Ba5In4Sb6 (Pmmn): theory against experiment

### Volume
| source | value | notes |
|---|---|---|
| r2SCAN+rVV10 | 36.65 Å³/atom | calculated |
| experiment | 36.12 Å³/atom | 120 K, diffraction |